At the PBEsol level, tetragonal Sr2PbNbO6 [P4/mmm] (using the Sr2TiNbO6 cell parameters) shows a DOS near EF (about ±0.2 eV) of 0.265 states/eV per atom.
According to PBE, B2 IrAl [Pm-3m] has a DOS near EF (about ±0.2 eV) of 0.248 states/eV per atom, an arithmetic mean of the Voigt and Reuss shear moduli of 91.50 GPa, a Hill-averaged Young's modulus of 242.6 GPa, an elastic tensor component C11 of 306.7 GPa, an elastic tensor component C12 of 194.2 GPa and an elastic tensor component C44 of 126.8 GPa.
At the PBEsol level, orthorhombic TiTaSi4 [Amm2] (-0.75% (001) biaxial strain) shows a DOS near EF (about ±0.2 eV) of 0.427 states/eV per atom, a strain energy Es of 1.840 meV atom⁻¹ and an average in-plane stress (σxx + σyy)/2 (tensile > 0) of -2.612 GPa.
According to r²SCAN, monoclinic VMoH [Cm] has a DOS near EF (about ±0.2 eV) of 0.351 states/eV per atom and a ⟨vF⟩ of 5.746 10⁵ m/s.
At the LDA level, trigonal WNb2 [P-3m1] shows a DOS near EF (about ±0.2 eV) of 0.837 states/eV per atom.
At the PBEsol level, orthorhombic TiMoAl4 [Amm2] shows a DOS near EF (about ±0.2 eV) of 0.655 states/eV per atom.
According to r²SCAN, rhombohedral Sn2Si3 [R-3m] (using the Ge2Si3 cell parameters) has a DOS near EF (about ±0.2 eV) of 0.122 states/eV per atom.
At the LDA level, hexagonal MnCoGe [P63/mmc] (+2% (0001) biaxial strain) shows a DOS near EF (about ±0.2 eV) of 0.725 states/eV per atom, an electron spin polarization in an energy window around EF of -5.72 % and a maximum spin magnetic moment on a single atom of 2.929 μB. When MnCoGe (hexagonal Ni2In-type, P63/mmc) is measured, the ordered moment is 2.4 μB (for Mn, NMR).